First-principles data

PBE predicts that the B2 TiRu(110) surface (slab thickness = 8.7 Å) has a work function of 4.54 eV.

PBEsol predicts that the half-Heusler LuNiSb(110) surface (#216) (slab thickness = 6.6 Å) has a work function of 4.03 eV.

PBEsol predicts that the NaTl-type LiCd(111) surface (slab thickness = 15.3 Å) has a work function of 3.93 eV.

PBEsol predicts that the (100) surface of epsilon-Cu3Sn (Pmmn) (4.3 Å film) has a work function of 4.66 eV.

LDA gives the tetragonal NbCrN(100) surface (#129) (slab thickness = 7.5 Å) (remark: doubtful: the cells may be in different spin or electronic states, so their differences needn't come from the stated change) a work function of 4.24 eV.

PBEsol predicts that the hexagonal CoAg(11-20) surface (#187) (slab thickness = 6.7 Å) has a work function of 4.40 eV.

PBE gives the hexagonal NbMoN2(11-20) surface (#194) (slab thickness = 7.3 Å) a work function of 3.82 eV.

PBEsol predicts that the (110) surface of B2 NiAl (Pm-3m) (10.1 Å film) has a work function of 4.85 eV. As measured, it has a work function of 4.81 eV (CsCl structure (B2), (110) face, photoemission low-energy cutoff).

PBEsol predicts that the (110) surface of Fe2CoPd (P4/mmm) (3.8 Å film) has a work function of 4.74 eV.

PBE gives the tetragonal niobium monophosphide(110) surface (#109) (slab thickness = 5.9 Å) a work function of 3.95 eV.

PBEsol predicts that the rhombohedral MgNi4S6(0001) surface (#148) (slab thickness = 5.3 Å) has a work function of 4.85 eV.

PBE gives the orthorhombic CuCrF4(100) surface (#65) (slab thickness = 13.5 Å) a work function of 5.57 eV.

PBE gives the hexagonal indium metal(0001) surface (#194) (slab thickness = 19.4 Å) a work function of 3.83 eV. Experimentally, In (tetragonal, I4/mmm) has a work function of 4.12 eV.

r²SCAN gives the tetragonal RuPd2NiGe2(001) surface (#115) (slab thickness = 12.8 Å) a work function of 4.69 eV.

PBEsol gives the tetragonal PdIn2(010) surface (#139) (slab thickness = 9.1 Å) a work function of 4.37 eV.

revPBE gives the orthorhombic ordered Zr0.25Ti1.75N(010) surface (#38) (slab thickness = 7.0 Å) a work function of 2.79 eV.

PBEsol predicts that the orthorhombic manganese monophosphide(001) surface (#62) (slab thickness = 5.8 Å) has a work function of 5.03 eV.

PBEsol gives the tetragonal Cu2Zn(100) surface (#139) (slab thickness = 6.6 Å) a work function of 4.29 eV.

TPSS gives a sheet of C a work function of 4.14 eV.

PBE predicts that the NaCl-type lutetium monosulfide(001) surface (slab thickness = 15.9 Å) has a work function of 2.46 eV.

PBE+D3(BJ) gives the monoclinic Ga3Sn(010) surface (#8) (slab thickness = 10.5 Å) a work function of 3.99 eV.

LDA predicts that an isolated sheet of trigonal Ti3SnSe8 (#164) (2-layer slab) has a work function of 5.69 eV.

PBEsol gives the (001) surface of RuO2 (P42/mnm) (15.5 Å film) a work function of 4.41 eV. Experiment gives RuO2 (P42/mnm) a work function of 4.8 eV.

RPBE gives the orthorhombic ordered Ta0.25Nb0.75Ru(010) surface (#65) (slab thickness = 12.0 Å) a work function of 3.82 eV.

LDA gives the (11-20) surface of NiAl6 (R-3m) (7.0 Å film) a work function of 4.17 eV.

PBE gives the orthorhombic CoNiGeSi(010) surface (#26) (slab thickness = 17.8 Å) a work function of 4.29 eV.

PBE predicts that a V(Te) (q = 0) center in a sheet of hafnium(IV) telluride (periodic cell with 36 atoms) has a work function of 4.54 eV.

r²SCAN gives the (001) surface of Mo2CoS4 (C2/m) (10.8 Å film) a work function of 5.27 eV.

rev-vdW-DF2 gives a film with its surfaces parallel to the (111) planes of LaIn3 (approx. thickness 8 Å, Pb instead of the outermost In) a work function of 3.80 eV.

PBEsol gives the orthorhombic ordered TaAs0.5P0.5(010) surface (#44) (slab thickness = 8.5 Å) a work function of 4.77 eV.

vdW-DF-cx gives an isolated sheet of rhombohedral yttrium monochloride (#166) (1 ML) a work function of 4.64 eV.

HSE03 predicts that a film with its surfaces parallel to the (10-10) planes of strontium (approx. thickness 7 Å, La instead of the outermost Sr) (remark: doubtful: this k-mesh is coarse for a metal) has a work function of 2.52 eV.